With r2SCAN, we obtain for Sc3Ga in P63/mmc a net moment of 0.5 μB per atom. Calculations on GdSeI in Pmmn, No. 59 with r2SCAN yield a largest atomic moment of 6.99 μB, a magnetisation of 0.00 T and a lead of parallel spins over the best other order of -4 meV per magnetic atom. Calculations on 15R-ZnS in R3m with HSE06 yield a calculated least direct gap of 3.34 eV, a density of 4.05 g/cm³ and an energy above competing phases of -603 meV/atom. As measured, ZnS (phase not stated) has a density of 4.079 g/cm³ (300 K). As measured, ZnS (β, F-43m) has a band gap of 3.6 eV (0 K). Calculations on Cd8PbGe7P16 in I-4 with r2SCANh yield a calculated band gap of 1.5 eV. Calculations on Pb<sub>2</sub>Bi<sub>2</sub>Se<sub>5</sub> in P-3m1, No. 164 (start: r²SCAN) with G0W0 from r2SCAN yield a least direct gap by G0W0 from r2SCAN of 0.77 eV and an excess of the least direct gap over the band gap by G0W0 from r2SCAN of 0.00 eV. With r2SCAN+rVV10, we obtain for the ordered Hg<sub>0.25</sub>Cd<sub>0.75</sub>Se (010) surface in Pmn2<sub>1</sub>, No. 31 a surface energy of 0.3 J/m². With LDA, we obtain for Nb5Ge in Cmmm a bulk modulus of 192 GPa. Calculations on 4H-BaRhO<sub>3</sub> with r2SCAN yield a volume of 14 Å³ per atom. In the lab, it shows a volume of 13.78 Å³/atom (diffraction). Calculations on NiCuGa<sub>4</sub> in I4/mcm, No. 140 with r2SCAN yield a net moment of 0.0 μB per atom. Calculations on an Y<sub>Sr</sub> center in scheelite SrWO<sub>4</sub> with the study of a defect in HSE06 (with r2SCAN's lattice and size correction) yield a defect's donor level by HSE06, below the conduction-band bottom of 0.99 eV and a defect's deepest level by HSE06, from the nearer band edge of 0.99 eV. Calculations on the half-Heusler TiPtGe (100) surface in F-43m, No. 216 with the study of adsorption in HSE06 (starting from r2SCAN+rVV10's structures) yield an adsorption energy of O by HSE06 of -0.99 eV, an adsorption energy of S by HSE06 of -1.59 eV and an adsorption energy of O less that of S by HSE06 of 0.59 eV. With r2SCAN+rVV10, we obtain for arsenopyrite-type RuSbTe an energy of formation of -0.4 eV per atom. Calculations on a neutral O vacancy in CuRu2O6 in P321 (O-rich) with r2SCAN yield a defect formation energy of 2.5 eV. Calculations on ZrTaN<sub>3</sub> in Pnma, No. 62 (start: HSE06) with G0W0 from HSE06 yield a least direct gap by G0W0 from HSE06 of 0.55 eV and an excess of the least direct gap over the band gap by G0W0 from HSE06 of 0.00 eV. Calculations on the melilite-type Ba<sub>2</sub>MgSi<sub>2</sub>O<sub>7</sub> (102) surface with r2SCAN yield a surface energy of 1.0 J/m². Calculations on Hg8Cd7NiO16 in C2/m with HSE06 yield a calculated band gap of 1.9 eV. With r2SCAN, we obtain for Ca4RuO6 in R-3c a shear modulus of 60 GPa and a Young's modulus of 153 GPa. Calculations on YCu2Te3 in C2/m with r2SCAN+rVV10 yield an energy of formation of -0.7 eV per atom. Calculations on the Sr<sub>2</sub>Ca<sub>4</sub>N<sub>3</sub>Cl<sub>3</sub> (10-14) surface in P-3m1, No. 164 with r2SCAN yield an ionization potential of 3.3 eV. Calculations on RbWOBr<sub>4</sub> in C2/m, No. 12 with r2SCAN yield a largest atomic moment of 0.40 μB, a magnetisation of 0.00 T and a lead of parallel spins over the best other order of -1 meV per magnetic atom. Calculations on alpha-SnS in Pnma, No. 62 with r2SCAN+rVV10 yield a calculated excess of a free layer's least direct gap over its band gap of 0.07 eV, a depth of a free layer's highest filled level below the vacuum's of 4.95 eV, a step in the vacuum level across a free layer of 0.00 eV, a calculated excess of a free layer's band gap over the crystal's of 0.89 eV and a net moment of a free layer of 0 μB per nm². Calculations on the Li<sub>16</sub>Ta<sub>15</sub>NbO<sub>48</sub> (021) surface in Cm, No. 8 with r2SCAN (remark: perhaps lowered by a distortion) yield a surface energy of 0.8 J/m². With PBEsol, we obtain for the Sc<sub>2</sub>OsRh (331) surface in Fm-3m, No. 225 a work function of 4.0 eV. Calculations on a Na<sub>i</sub> center in Y<sub>2</sub>ScN<sub>3</sub> in P-3m1, No. 164 with a hydrogen-like model (on r2SCAN's band mass) (remark: a hydrogen-like estimate) yield a defect's donor level, below the conduction-band bottom of 0.00 eV and a defect's deepest level, from the nearer band edge of 0.00 eV. With vdW-DF3-opt2, we obtain for Sb<sub>2</sub>Se<sub>2</sub>S in R-3m, No. 166 an energy of formation of -0.3 eV per atom. Calculations on the Pr<sub>2</sub>Ir<sub>3</sub>Al (10-12) surface in P6<sub>3</sub>/mmc, No. 194 with PBEsol yield a work function of 3.0 eV. With r2SCAN, we obtain for Y<sub>3</sub>Rh<sub>5</sub>Ga<sub>2</sub> in P4/mbm, No. 127 a shear modulus of 57 GPa and a Young's modulus of 149 GPa. With r2SCAN, we obtain for Zr15WO32 in I-42m (remark: the magnetic order is undecided) a net moment of 0.0 μB per atom. Calculations on the Ti<sub>3</sub>InB (100) surface in Pm-3m, No. 221 with r2SCAN (remark: on the Ti2B side of (100), next to Ti) yield a barrier to splitting adsorbed NH3 in r2SCAN of 0.54 eV and a transition-state energy for splitting NH3 in r2SCAN of -0.566 eV. Calculations on Mg<sub>7</sub>Hg<sub>8</sub>Si<sub>17</sub>As<sub>32</sub> in I-4, No. 82 (spin-paired calculation) with r2SCANh yield a volume of 24 Å³ per atom. With DD-r2SCANH with spin-orbit coupling, we obtain for Ba<sub>3</sub>W<sub>2</sub>O<sub>9</sub> in R-3c, No. 167 an excess of the least direct gap over the band gap by DD-r2SCANH of 0.04 eV. With r2SCANh, we obtain for Bi8SnSi7O28 in Cm an energy of formation of -2.1 eV per atom.